Simulation summary

compound; symmetry; system; functional; resistivity ρ at 300 K [μΩ cm]; experimental value
C54 titanium disilicide; Fddd, orthorhombic; uniaxially strained by -1.5% along [010]; GGA-PBEsol; 10.3; unstrained TiSi2 (C54, Fddd): resistivity 15 μΩ cm (approximate)
rock-salt HfC; Fm-3m; +1.5% uniaxial strain along [001]; GGA-PBEsol; 14.2; unstrained HfC (rock salt, Fm-3m): resistivity 45 μΩ cm
fcc aluminum; -; -; r²SCAN; 2.1; resistivity 2.82 μΩ cm (bulk)
B1 scandium arsenide; -; +1.2% equibiaxial strain in (001); GGA-PBEsol; 15.4; unstrained ScAs (Fm-3m): resistivity 219 μΩ cm (powder, 300 K, four-lead)